GeSb<sub>2</sub>Se<sub>2</sub>Te<sub>2</sub> (R3m), two-dimensional crystal, 2-layer slab; rev-vdW-DF2 (remark: doubtful); electron affinity: 4.75 eV
ZrSiS(100) (P4/nmm), film thickness 16.0 Å; PET-OMAD-S (machine-learned potential); surface energy σ: 1.73 J m-2
InGaO3 (R3c); PBEsol; calculated band-gap energy: 1.70 eV [measured: InGaO3 (β-Ga2O3 type, C2/m): band gap 3.3 eV (approximate)]
CdI2-type MnI<sub>2</sub>, two-dimensional crystal, 3-layer slab; r2SCAN (remark: not the ground state); electron affinity: 3.79 eV
ZnSiCS (R3m), two-dimensional crystal, 2-layer slab; PBE+D4 (remark: doubtful); WF: 3.75 eV
Al<sub>6</sub>PSb<sub>4</sub>As (Pm); PET-OMat-S (machine-learned potential); compression modulus: 55 GPa
fcc Fe (Fm-3m), (110) surface, 7.4 Å film; PBE; magnetization M: 1.96 μ_B/atom
orthorhombic PtSi (Pnma); RPBE (remark: doubtful: it includes the strain energy of another functional's geometry); enthalpy of formation: -0.65 eV per atom [measured: formation enthalpy -120 kJ/mol, or -0.62 eV/atom (298.15 K)]
Au(111) (Fm-3m), film thickness 4.7 Å; PBE+D4; WF: 5.37 eV [measured: work function 5.26 eV (fcc, single crystal, (111) face)]
PbSbAsO<sub>6</sub> (P312); PBE; average ε<sub>∞</sub>: 4.524; directionally averaged long-wavelength refractive index: 2.127
InSe, two-dimensional crystal; PBEsol; m<sub>h</sub>* (harmonic average over directions): 3.988 m0
CaHgF<sub>2</sub>I<sub>2</sub>(11-20) (R-3m), film thickness 7.8 Å; WC; electron affinity: 3.85 eV
Sc2O3 (R-3c), (0001) surface, 9.4 Å film; revPBE; electron affinity: 3.69 eV
Ti<sub>4</sub>CN<sub>3</sub> (R-3m); PBEsol; DOS within ~0.2 eV of E<sub>F</sub>: 0.361 states/eV per atom
CdZn<sub>4</sub>Se<sub>5</sub>(11-20) (R3m), film thickness 6.2 Å; PBE; average nearest-neighbor distance ⟨d<sub>NN</sub>⟩: 2.454 Å; z<sub>max</sub> − z<sub>min</sub> of the slab's atomic positions: 4.790 Å; shortest interatomic distance d<sub>min</sub>: 2.412 Å
TaNbC<sub>2</sub> (P4/mmm); PET-OMAD-S (machine-learned potential); compression modulus: 290 GPa
GeSiCSn (P3m1); PBEsol; enthalpy of formation: 0.39 eV per atom
TiSn2S3Se3 (P3m1); HSE06; calculated largest eigenvalue gap in the neighborhood of the Fermi level: 0.933 eV; calculated E<sub>gap</sub> (HOMO-LUMO): 0.933 eV
Zr<sub>2</sub>TiPtSi<sub>4</sub> (Pm); PET-OMat-S (machine-learned potential); compression modulus: 112 GPa
rutile SnO<sub>2</sub>(100), film thickness 4.8 Å; PBE+D3(BJ); ionization energy: 7.78 eV [measured: SnO2 (P42/mnm): ionisation energy 7.9 eV]
InSc<sub>2</sub>BN<sub>4</sub>(010) (Cm), film thickness 6.9 Å; HSEsol (remark: doubtful: the cells may differ in a second way, such as a distortion that only some of them made, so their differences needn't come from the stated change); ionization energy: 4.67 eV
Hf3SSe5 (P3m1); PBEsol0; calculated largest eigenvalue gap in the neighborhood of the Fermi level: 1.753 eV; calculated E<sub>gap</sub> (HOMO-LUMO): 1.753 eV
HfSnO<sub>4</sub> (Cmmm), neutral Sn on the Hf site (SnHf), 24-atom host supercell, chemical potentials taken from the elemental phases; PET-OMat-S (machine-learned potential); formation energy: 5.80 eV
SnGeSi<sub>4</sub>(010) (Cm), 8.0 Å layer with hydrogen surface passivation; PBEsol; ionization energy: 4.67 eV
c-BAs(110), film thickness 11.8 Å; PBEsol; surface energy σ: 1.70 J m-2
AgCu (P4/nmm), (001) surface, 14.3 Å film; r2SCAN; DOS within ~0.2 eV of E<sub>F</sub>: 0.292 states/eV per atom
Ru2Ir (C2/m); PBE; shortest interatomic distance d<sub>min</sub>: 2.628 Å
AgLiCl<sub>2</sub>(10-10) (R-3m), film thickness 6.4 Å; PBE; calculated band-gap energy: 1.25 eV
Sb2SSeTe (#160); PBE+D3(BJ); enthalpy of formation: -0.20 eV per atom
Ba<sub>4</sub>TiNbSn<sub>2</sub>O<sub>12</sub> (I4/mmm); RPBE; DOS within ~0.4 eV of E<sub>F</sub>: 0.119 states/eV per atom
Ca<sub>2</sub>Br<sub>3</sub>Cl (Pm); PBEsol; transverse sound velocity v<sub>t</sub> of the polycrystalline aggregate: 1.834 km s⁻¹; θ<sub>D</sub>^el: 194.3 K
MnP-type NiSi(100), film thickness 10.2 Å; r2SCAN+rVV10; surface energy σ: 2.60 J m-2